formula & symmetry & case & functional & remark & result & observed \\
\hline
ZnPd2Ta3 & P4mm & - & MACE-MPA-0 (machine-learned potential) & - & shear modulus (Hill average) 45.52 GPa; Young's modulus (Hill average) 125.6 GPa; elastic constant C11 253.3 GPa; elastic constant C12 121.6 GPa; elastic constant C13 143.4 GPa; elastic constant C33 249.2 GPa & - \\
ZnCd4Mg2Se7 & R3m & - & DFT-PBEsol & - & mean electron mass 0.10 electron masses & - \\
CaRhP & P63/mmc & - & DFT (r2SCAN) & - & volume 19.5 Å³ per atom & - \\
MoFe3Si2 & P4/mmm & +1.6% uniaxial strain along [001] & LDA (VWN) & - & density of states within about 0.2 eV of the Fermi level 0.631 states/eV per atom & - \\
GaZnCa2 & Fm-3m & - & DFT-PBEsol & doubtful: two programs disagree under PBEsol & resistivity at 300 K 25.3 μΩ cm & - \\
Cu3Li & Pm-3m & - & rev-vdW-DF2 & - & volume 12.0 Å³ per atom & - \\
NaHSe & R-3m & - & DFT (r2SCAN) & - & mean electron mass 0.41 electron masses & - \\
DyCoSi3 & I4mm & on the lattice of DyIrSi3 & hybrid DFT (HSE06) & - & net moment 0.99 μB per atom & - \\
YGe3 & Cmcm & -2% [010] uniaxial strain & DFT-PBEsol & without LO-TO splitting & top optical phonon 261 cm⁻¹ & - \\
ordered In0.5Al0.5P0.25As0.75 & Cm & - & DFT-PBEsol & doubtful & mean electronic relative permittivity 11.01; long-wavelength refractive index (mean over directions) 3.318 & - \\
Zn2AuLaGe & Imm2 & - & DFT-PBEsol & - & energy of formation -0.57 eV per atom & - \\
Rb2KNbO4 & I-42m & - & DFT-PBEsol & - & elastic constant C13 27.91 GPa; elastic constant C33 51.01 GPa; elastic constant C44 9.36 GPa; Poisson's ratio (Hill average) 0.370; longitudinal speed of sound in a polycrystal 3.649 km/s; transverse speed of sound in a polycrystal 1.660 km/s & - \\
TaSrNO2 & P4mm & - & hybrid DFT (HSE06) & - & volume 13.5 Å³ per atom & - \\
ordered Cs1.5Rb0.5CuP & Pm & under biaxial strain of -1.2% in the (100) plane & hybrid DFT (HSE06) & - & theoretical band gap 1.53 eV & - \\
Al2PdZr2 & P4/mbm & - & N12 & - & energy of formation -0.63 eV per atom & - \\
Sr4O2I3Br & Cm & - & WC & - & mean electron mass 0.30 electron masses & - \\
AlGa5P2As4 & R3 & - & DFT (r2SCAN) & - & volume 21.9 Å³ per atom & - \\
KBeP & P-6m2 & - & DFT (r2SCAN) & without LO-TO splitting & top optical phonon 604 cm⁻¹ & - \\
PtV3Hf2 & R-3m & - & hybrid DFT (HSE06) & doubtful: it includes the strain energy of another functional's geometry & energy of formation -0.49 eV per atom & - \\
GaNiP & F-43m & - & AM05 & - & theoretical band gap 0.00 eV & - \\
Al4SrO7 & C2/c & -1% [010] uniaxial strain & DD-r²SCANH & - & theoretical smallest direct gap 7.814 eV & Al4SrO7 (C2/c): optical gap = 5.11 eV (powder, doped with 15% Dy3+, combustion synthesis, UV absorption) \\
FeLiBr4 & Cmmm & - & DFT (r2SCAN) & doubtful: it relaxed to a cell whose proportions differ from the given one's by over 8% & hole mass (harmonic mean over directions) 1.259 m_e; highest zone-centre vibration of the computed cell 328.8 cm⁻¹; largest spin moment on one atom 3.963 μB & - \\
AlN & P42/mnm & -2% biaxial strain in the (110) plane & DFT (LDA) & - & volume 10.3 Å³ per atom & unstrained AlN (P63mc): volume = 10.43 Å³/atom (diffraction) \\
In3Nb5 & Cmmm & - & DFT (r2SCAN) & - & lattice constant a 8.991 Å; lattice constant b 9.000 Å; lattice constant c 3.778 Å; density 8.790 g/cm³; mean distance to the nearest neighbour 2.915 Å & - \\